Within DFT-PBE, CuS [I41/acd, #142] (no spin) is found to have an average volume per atom of 15.8 A^3/atom. As measured, CuS (P63/mmc) has a volume of 17.01 Å³/atom (diffraction).

Within DFT-r2SCAN, Ba5W2O11 [P1, #1] is found to have an average volume per atom of 18.3 A^3/atom.

TiNb2O3 [P4/mmm, #123] was studied in DFT-r2SCAN, where its average volume per atom equals 12.1 A^3/atom.

Nb2V3MoFe3 [Imma] was studied in DFT-r2SCAN, where its average volume per atom equals 13.9 A^3/atom.